Calculated properties

formula  symmetry  system  theory  remark  result  expt.
PbZn2Se2Te  P3m1  -  SevenNet-l3i5 (machine-learned potential)  -  atomic volume 30.0 Å³/atom  -
ZnAl2HfN4  I-42m  -  DD-r2SCANH  -  computed lowest direct band-gap energy E_dir 4.951 eV  -
CoNi2Pd2Cu3  P4mm  -  DFT (r2SCAN)  -  net magnetization 0.44 μB per atom  -
C5FeO5  C2/c  -2% biaxial strain in the (001) plane  HSE06+D3  doubtful  hole conductivity effective mass (directional harmonic mean) 6.156 mₑ  -
WNi3  P6_3/mmc  -  MS1  -  density of states N(E) averaged over approximately EF ± 0.2 eV 0.938 states/eV per atom  -
Ca2PdAu3In2  P3m1  -  MACE-MPA-0 (machine-learned potential)  without LO-TO splitting  highest-frequency Γ mode without LO–TO splitting 171 cm^-1  -
P  R-3m  started as C2/m  HSE06+D3(BJ)  -  computed energy gap 0.00 eV  P (orthorhombic layered black phosphorus, Cmce): band gap = 0.3 eV (electrical measurements)
V6MnCo  Cmmm  -  DFT (PBEsol)  -  atomic volume 12.0 Å³/atom  -